DFT results

Ba2In2Bi2P [C2/m], Sb substituting for Bi, 1 in 8 by DFT-r2SCAN -> energy of substitution -0.09 eV
TiRu3P2 [Pmc21], (010) surface, 20.4 Å film by DFT-PBEsol (remark: doubtful: the average over energy may be far from the value at the Fermi level itself, and can even change the other way) -> near-Fermi-level density of states (DOS, window half-width ≈ 0.2 eV) 0.491 states/eV per atom
Ag₄Cu₃ [R3m], neutral Cu self-interstitial (Cuᵢ), supercell of 28 atoms by DFT-r2SCAN -> near-Fermi-level density of states (DOS, window half-width ≈ 0.4 eV) 0.272 states/eV per atom
Zn5SSe2Te2 [Cm] by DFT-HSE06 -> computed minimum direct band gap 1.959 eV
monoclinic Cu2GeS3 [Cc] by DFT-r2SCAN -> mean atomic volume 18.3 Å^3/atom
Bi₂O₂Se [C2/c] by DFT-HSE06 -> length of lattice vector a 10.31 Å, unit cell dimension b 6.766 Å, cell length c 6.997 Å, density 8.612 g/cm3, mean nearest-neighbour (NN) spacing 2.302 Å, conventional-cell β 123.3 deg
CoPtAl2 [P21] by DFT-HSE06 -> computed energy band gap 0.00 eV
Bi2O2Te [I4/mmm] by DFT-HSE06 -> length of lattice vector a 3.968 Å, cell length c 12.76 Å [lab value: a = 3.98, c = 12.7 Å (tetragonal layered)]